Computed values

Calculations on HfAgSi2 (P4/nmm) with DFT (r2SCAN) yield a bulk modulus of 129 GPa.
Calculations on IrCo6Ni5 (Cmmm) (+4.5% uniaxial strain along [001], other dimensions held) with hybrid DFT (HSE06) yield a density of states within about 0.4 eV of the Fermi level of 0.420 states/eV per atom, a spin polarisation near the Fermi level of -44.62 % and a largest spin moment on one atom of 2.172 μB.
With HSE06+D3, we obtain for C8O4Te2 (Pnnm) a lowest optical phonon at the zone centre (negative if imaginary) of 27.80 cm⁻¹.
Calculations on In7Te10 (R32) (at 3 GPa) with SevenNet-l3i5 (machine-learned potential) yield a volume of 33.5 Å³ per atom. Experiment gives In7Te10 (R32) at ambient pressure a volume of 35.52 Å³/atom (diffraction).
Calculations on Al2Se5 (C2/m) with HSE06+D3 yield a theoretical band gap of 2.18 eV.
Calculations on Cs3KRb2S6 (Imm2) with DFT (r2SCAN) (remark: doubtful: it includes the strain energy of another functional's geometry) yield a formation energy of -1.10 eV per atom.
Calculations on ZrTa2Fe3 (P4/mmm) (spins ferromagnetic) with hybrid DFT (HSE06) yield a density of states within about 0.4 eV of the Fermi level of 0.610 states/eV per atom, a spin polarisation near the Fermi level of -7.09 % and a largest spin moment on one atom of 2.741 μB.
With OFR2, we obtain for Ti2Ir2Co2CdGa (P-4m2) a formation energy of -0.47 eV per atom.
With PET-OMAD-S (machine-learned potential), we obtain for Cu2HfP2 (P-3m1) (-0.5% biaxial strain in the (0001) plane) an energy relative to the unstrained cell of 0.560 meV/atom and a mean in-plane stress, positive in tension of -1.221 GPa.
Calculations on HfZr4C4As (I4/mmm) with DFT-PBEsol yield a formation energy of -0.78 eV per atom.
With PBEsol+DMFT, we obtain for Co5Al2In (Cmmm) a largest lasting moment of a d shell in the paramagnet of 1.680 μB, a largest instantaneous moment of a d shell of 1.903 μB and a mass enhancement of the quasiparticles of 3.754.
Calculations on HgTaNi2 (P4/mmm) with DFT-PBEsol yield a volume of 14.6 Å³ per atom.